DFT results

Calculations on C15H10CsNO5 (P21) with HSE06 yield a calculated least direct gap of 3.18 eV and a calculated band gap with spin-orbit coupling of 3.11 eV.
With HSE06, we obtain for NaMg2RhH8 (P-3m1) a calculated least direct gap of 3.72 eV and a calculated band gap with spin-orbit coupling of 2.77 eV.
Calculations on CsCr(AsO4)2 (C2/m) with HSE06 yield a calculated least direct gap of 1.33 eV.
Calculations on BaMgS2 (P4/nmm) with HSE06 yield a calculated least direct gap of 3.45 eV and a calculated band gap with spin-orbit coupling of 2.96 eV.
With HSE06, we obtain for LaZnFeTiO6 (Pc) a calculated least direct gap of 3.82 eV.
With HSE06, we obtain for Cs6AgBr5 (C2/m) a calculated least direct gap of 3.14 eV and a calculated band gap with spin-orbit coupling of 3.10 eV.
With HSE06, we obtain for CsTl4Cl5 (Immm) a calculated least direct gap of 3.59 eV, a calculated band gap with spin-orbit coupling of 3.30 eV and a calculated least direct gap with spin-orbit coupling of 3.36 eV.
Calculations on Na2NiNpO6 (I4/mmm) with HSE06 yield a calculated least direct gap of 1.93 eV and a calculated band gap with spin-orbit coupling of 1.77 eV.
With HSE06, we obtain for PrMoO4 (C2/c) (remark: 4f levels left out) a calculated least direct gap of 1.37 eV.
With HSE06, we obtain for Ag2Pb2US6 (C2/m) a calculated least direct gap of 1.74 eV, a calculated band gap with spin-orbit coupling of 1.44 eV and a calculated least direct gap with spin-orbit coupling of 1.47 eV.
With HSE06, we obtain for Cs2AuBr7 (I4/mmm) a calculated least direct gap of 2.00 eV, a calculated band gap with spin-orbit coupling of 1.88 eV and a calculated least direct gap with spin-orbit coupling of 2.01 eV.
With HSE06, we obtain for InSbO3 (R-3) a calculated least direct gap of 4.27 eV, a calculated band gap with spin-orbit coupling of 4.20 eV and a calculated least direct gap with spin-orbit coupling of 4.26 eV.
With HSE06, we obtain for K3Er2ScSe6 (C2/m) (remark: 4f levels left out) a calculated least direct gap of 3.18 eV.
When BaFe2Se3 (Pnma) is measured, the band gap is 0.25 eV (single crystal, 300 K, optical conductivity onset from reflectivity). Calculations on BaFe2Se3 (Pm) with HSE06 yield a calculated least direct gap of 1.98 eV.
When Bi2Mo3O12 (P21/c) is measured, the band gap is 2.88 eV. With HSE06, we obtain for alpha-dibismuth trimolybdenum dodecaoxide a calculated least direct gap of 3.71 eV, a calculated band gap with spin-orbit coupling of 3.46 eV and a calculated least direct gap with spin-orbit coupling of 3.47 eV.
With HSE06, we obtain for KSc5S8 (C2/m) a calculated least direct gap of 2.70 eV and a calculated band gap with spin-orbit coupling of 2.51 eV.